compound & space group & system & functional & remark & V/N [Å³ per atom] & observed \\
\hline
Pb2AlTaO6 & P4/mmm & - & DFT-PBE & - & 12.6 & - \\
Ba2SrTi3O9 & P3m1 & +1% uniaxial strain along [1-100] & rigid-ion Morse (force field) & doubtful & 12.6 & - \\
ordered NiGe$_{0.25}$Si$_{0.75}$ & Pm, monoclinic & -0.8% biaxial strain in the (001) plane & DFT-PBE & - & 12.5 & - \\
Sb2S3 & C2/m & -3% biaxial strain in the (001) plane & vdW-DF-C09 & - & 22.6 & unstrained Sb2S3 (Pnma): volume 24.38 Å³/atom (293 K, diffraction) \\